Simulation summary

SrY2O2 (No. 139) by GGA-PBEsol → mass density 3.66 g/cc, E_compound − E_competing phases 81 meV per atom, density of states at the Fermi level 0.65 per eV per atom
KGe (I41/acd) by r²SCAN → max. principal κ_L (300 K, BTE, r2SCAN) 0.46 W/(m·K)
Bi4Si3O12 (I-43d) by r²SCAN → high-frequency dielectric constant ε_∞ (r2SCAN) 3.93
Cu2InAlSe2S2 (No. 1) by r²SCAN → modulus of rigidity 29 GPa, Young modulus 77 GPa
Ho3Tl4 (R-3) by r²SCAN (remark: 4f moments left out) → net magnetic moment μ 0.00 μ_B/atom
Na2AsTe2 (No. 19) by r2SCAN+rVV10 → average volume per atom 29.3 Å^3/atom [expt.: volume 29.92 Å³/atom (diffraction)]
magnesium telluride (MgTe) (No. 216), temperature: 600, carriers: electrons, doping: 19 by r²SCAN → AMSET-calculated n-type mobility at 600 K along the axis with the second-highest mobility 39 cm2/V·s, POP share of the total electron scattering rate at 600 K (pure crystal) 92 %, Fröhlich scattering rate for electrons in the pristine material at 600 K 123.6 per ps, electron mobility at n = 10¹⁹ cm⁻³ and 600 K (AMSET) 31 cm2/V·s, n-type electrical conductivity from AMSET at a carrier density of 10¹⁹ cm⁻³ and T = 600 K 49 S/cm, AMSET-calculated best-axis power factor (PF) at 600 K, maximized over electron concentration 12.6 μW/(cm K²)
CsCl-type thallium iodide by PBE0 → net magnetic moment μ 0.00 μ_B/atom